Simulation summary

| Formula | Space group | System | Theory | Remark | Result | observed |
|---|---|---|---|---|---|---|
| C16H10HgN4S4 | #5 | - | r2SCAN+D3(BJ) | doubtful: it includes the strain energy of another functional's geometry | formation energy 0.0 eV atom⁻¹ | - |
| Au4SnSr | #216 | - | PET-OMAD-S (machine-learned potential) | - | shear modulus (VRH average) 22.84 GPa; Young's modulus (Voigt–Reuss–Hill average) 63.46 GPa; C11 117.3 GPa; C12 84.89 GPa; C44 28.73 GPa; ν (Hill average) 0.390 | - |
| MoRh8 | #139 | biaxially strained by -1% in the (001) plane | GGA-PBEsol | - | electronic DOS in a window of about ±0.2 eV centered on the Fermi energy 0.998 states/eV per atom; strain-induced change in total energy 4.398 meV atom⁻¹; average in-plane stress (tensile positive) -4.883 GPa | - |
| Ge4Rh6Y | #187 | - | SevenNet-0 (machine-learned potential) | - | bulk modulus B 174 GPa | - |
| gallium(II) sulfide (GaS) | #166 | external pressure of 4 GPa | MACE-MPA-0+D3(BJ) (machine-learned potential) | - | volume 20 Å³/atom | GaS (P63/mmc) at ambient pressure: volume 21.57 Å³/atom (diffraction) |
| V4W | #166 | external pressure of 4.5 GPa | PBEsol+DMFT | - | long-time d-shell moment in the paramagnet (maximum over sites) 0.303 Bohr magnetons; maximum equal-time d-shell moment 1.892 Bohr magnetons; quasiparticle mass enhancement factor m*/mb 1.274 | - |
| Mg3N2OZn | #123 | - | TM | - | theoretical smallest direct gap 0.290 eV | - |
| Co3Si | #194 | +1% [0001] uniaxial strain | GGA-PBEsol | - | theoretical band gap Eg 0.0 eV | unstrained Co3Si (phase not stated): band gap 0 eV (metallic, no gap) |
| N8Si5Sn | #82 | - | PET-OMAD-S (machine-learned potential) | - | formation energy -0.9 eV atom⁻¹ | - |
| NaLiBa2Nb4O12 | I4/mmm | at 9 GPa | r²SCAN | - | lattice constant a 7.893 angstrom; unit-cell parameter c 7.892 angstrom; crystallographic density Dx 5.863 g/cm³; average nearest-neighbour interatomic distance 2.110 angstrom; ΔV/V -5.447 % | - |
| WTi2Si2C5 | R3m | at 10 GPa | r²SCAN | - | lattice constant a 3.130 angstrom; unit-cell parameter c 40.44 angstrom; crystallographic density Dx 5.746 g/cm³; average nearest-neighbour interatomic distance 1.916 angstrom; shortest Si nearest-neighbour distance 1.853 angstrom; longest Si–neighbour distance in the first coordination sphere 1.900 angstrom | - |
| AsHfSbZr | #164 | - | AM05 | - | electronic DOS in a window of about ±0.4 eV centered on the Fermi energy 0.295 states/eV per atom | - |
| KMnNa2O3 | #62 | - | PBE+U | - | volume 15 Å³/atom | - |
| Co2Ga4IrPd | #12 | R-3m ordering | r²SCAN | - | volume 13 Å³/atom | - |
| MoO12Sc6 | #148 | - | HSE | - | C33 325.4 GPa; C44 100.7 GPa; ν (Hill average) 0.304; isotropic aggregate VP 8.157 km s⁻¹; transverse elastic wave velocity in the polycrystal 4.331 km s⁻¹; θD from elastic constants 643.1 K | - |
| Fe3Co2PtNi2 | Fmmm | - | EAM (force field) | - | lowest optical phonon frequency at Γ (imaginary shown as negative) 73.94 1/cm | - |
| AgCu3Ru2 | #38 | - | PET-OMat-S (machine-learned potential) | - | lowest optical phonon frequency at Γ (imaginary shown as negative) 53.19 1/cm | - |
| Ta5Au3 | P4/mmm | - | GGA-PBEsol | - | formation energy -0.1 eV atom⁻¹ | - |
| C4H6N4O3Se2 | P-1 | -2.4% biaxial strain in the (100) plane | r2SCAN+D3(BJ) | - | theoretical band gap Eg 3.4 eV | - |
| C10H12N4O5Te | #1 | - | TASK | - | directional harmonic mean hole mass ⟨1/mh*⟩⁻¹ 5.012 m0 | - |
| Lu3PtRh2 | #123 | - | r²SCAN | - | crystallographic density Dx 13.53 g/cm³; average nearest-neighbour interatomic distance 2.904 angstrom; lattice constant a 3.353 angstrom; unit-cell parameter c 10.10 angstrom; mean bond length between the Lu site and its 8 nearest neighbours 2.908 angstrom | - |
| Sr3AsClBr2 | P4/mmm | -0.5% biaxial strain in the (001) plane | TASK | - | theoretical band gap Eg 2.8 eV | - |
| BiO6SbSr2 | #148 | - | MACE-MPA-0 (machine-learned potential) | - | C44 36.23 GPa; ν (Hill average) 0.337; isotropic aggregate VP 5.167 km s⁻¹; transverse elastic wave velocity in the polycrystal 2.563 km s⁻¹; θD from elastic constants 344.9 K | - |
| Br2Cl2RbY | #160 | - | r²SCAN | - | theoretical smallest direct gap 4.610 eV | - |
| AuNi2InSn4 | P-3m1 | -0.5% biaxial strain in the (11-20) plane | HSE12 | - | electronic DOS in a window of about ±0.2 eV centered on the Fermi energy 0.327 states/eV per atom; strain-induced change in total energy 0.572 meV atom⁻¹; average in-plane stress (tensile positive) -0.869 GPa | - |
| Al3As6Ga2In | #156 | +1.6% [11-20] uniaxial strain | HSE | - | theoretical band gap Eg 1.3 eV | - |
| AgO2Y | #194 | - | GGA-PBEsol | - | theoretical smallest direct gap 2.855 eV | - |
| AgCo4Pd | #123 | - | PBEsol+SOC | - | net magnetization 1.2 μB/atom | - |
| Cu7Nb | #225 | - | HISS | doubtful | shear modulus (VRH average) 43.07 GPa; Young's modulus (Voigt–Reuss–Hill average) 115.6 GPa; C11 151.0 GPa; C12 107.1 GPa; C44 67.55 GPa; ν (Hill average) 0.342 | - |
| CdPtSn | #216 | - | GGA-PBEsol | - | formation energy -0.4 eV atom⁻¹ | - |
| Fe2InSe2 | I4/mmm | - | HSE | - | net magnetization 1.4 μB/atom | - |
| Cr3Si-type Mo3Pt | - | external pressure of 5 GPa | LAK | - | volume 16 Å³/atom | Mo3Pt (Pm-3n) at ambient pressure: volume 15.50 Å³/atom (diffraction) |